Simulation summary

Crystal, Symmetry, Case, measured, Functional, Shear modulus [GPa], Young's modulus [GPa]
Ca5Pb3Zr8O24, R3, -, -, r2SCAN, 72, 186
Tl2Ni2O7, Imma, -, -, r2SCAN+U, 94, 244
Tl5SrTiVS8, P21, -, -, r2SCAN+rVV10, 9, 23
Cs3Al3OSe4S, P-1, -, -, r2SCAN, 6, 16
ZnInAlS4, Imma, -, -, r2SCAN+rVV10, 40, 105
NaY3Se4, Pm-3m, -, -, r2SCAN, 43, 109
Sc4OsCl4, C2/c, -, -, r2SCAN+rVV10, 32, 81
K2PdP2, Cmcm, -, -, r2SCAN+rVV10, 15, 38
ordered Zr0.5Ti0.5O2, P2/c, -, "Zr0.5Ti0.5O2 (alloy, Pbcn): Young's modulus 161 GPa (impulse excitation on ceramics of several porosities)", r2SCAN, 87, 228
CuInSn2S4, P2_1/c, no spin, -, r2SCAN+rVV10, 24.4, 61.7
MoO3, I23, -, -, r2SCAN, 32, 76
ordered In0.25Ga0.75N, Pmn2_1, -, -, r2SCAN, 95, 242
MnTcN, P6_3mc, -, -, r2SCAN, 124, 306
Zr2BeGeTe, P-6m2, -, -, r2SCAN+rVV10, 87, 210
ordered Hf0.25Ti0.75Nb, P-4m2, -, -, PBEsol, 23, 65
Nb2SiC, P63/mmc, -, -, r2SCAN, 118, 299
YAlSi, Cmcm, -, -, r2SCAN, 69, 166
LiAlO2, I-42d, -, -, r2SCAN, 60, 150
MnP-type PtSi, -, -, -, r2SCAN, 77, 202
Ca3YO4, Cmmm, -, -, r2SCAN, 86, 211
Cd3Ge3Mo2O12, Ia-3d, -, -, r2SCAN+U, 47, 127
Mn4Co8ZnGaSn2, P4/mmm, -, -, r2SCAN, 90, 228
MgNiMnF6, P2_1/c, -, -, r2SCAN+U, 40, 105
Ni2O3, C2/m, -, -, r2SCAN+U, 74, 185